First-principles data

CaF2-type AuGa2, fixed AuAl2 cell by DFT (PBE) → mean density of states in a window of roughly ±0.2 eV centred on E_F 0.297 states/eV per atom, ⟨v_F⟩ 11.40 10⁵ m/s
Nb3CN2 [P-3m1] by revPBE → mean density of states in a window of roughly ±0.2 eV centred on E_F 0.437 states/eV per atom
cubic LiCaPbNbO6 [F-43m] by HSE06@PBE → computed band gap E_g 3.84 eV
tetragonal CsAgF3 [I4/mcm], +0.8% (001) biaxial strain by vdW-DF-cx → volume 17.6 Å³ per atom [experimental value: unstrained CsAgF3 (I4/mcm): volume 17.94 Å³/atom (diffraction)]
ScInN2 [Pmn21], +2.4% uniaxial strain along [001], other dimensions held by B3PW91 → computed minimum direct band gap 2.764 eV
rhombohedral AlBiFe2O6 [R3], fixed ScBiFe2O6 cell by r²SCAN+rVV10 → maximum site-projected spin moment 4.129 Bohr magnetons
triclinic Re3S4Cl [P-1], +1.5% (001) biaxial strain by DFT-LDA → m_h* (harmonic average over directions) 0.821 m₀
monoclinic silver(I) phosphate [C2/c], -2% (010) biaxial strain by DFT (PBE) → first-shell P bond distance (max.) 1.565 Å, strain perpendicular to the (010) plane 2.667 %
Sn2CSi5 [Cmm2], -0.75% uniaxial strain along [010] by revPBE+D3(BJ) → strain energy per atom 0.531 meV atom⁻¹, uniaxial stress σ (positive in tension) -1.075 GPa
rhombohedral Zr4Ti2NbN7 [R-3m], +1% (0001) biaxial strain by DFT (PBE) → lattice constant a 3.199 Å, cell length c 53.76 Å, density 6.812 g/cm³, average nearest-neighbor distance 2.236 Å, shortest center-to-vertex distance in the Nb coordination polyhedron 2.229 Å, first-shell Nb bond distance (max.) 2.229 Å
α-LiAlO2 [R-3m], -2.4% biaxial strain in the (0001) plane by DFT (PBEsol) → static dielectric constant κ 10.0
BaSrHfSnO6 [P4/nmm] by DFT (PBE) → m_h* (harmonic average over directions) 1.297 m₀
1T-hafnium(IV) selenide, +1.6% axial strain in the [11-20] direction by DFT-LDA → strain energy per atom 2.033 meV atom⁻¹, uniaxial stress σ (positive in tension) 1.829 GPa
Ta2WMoP4 [Pmm2], -1% uniaxial strain along [100] by r2SCAN meta-GGA → volume 15.0 Å³ per atom
tetragonal CaIn2Te4 [I-4] by AM05 → formation energy per atom -0.60 eV atom⁻¹
monoclinic caesium dihydrogen arsenate [P21/m], +1% axial strain in the [100] direction by DFT (PBE) → strain energy per atom 0.198 meV atom⁻¹, uniaxial stress σ (positive in tension) 0.585 GPa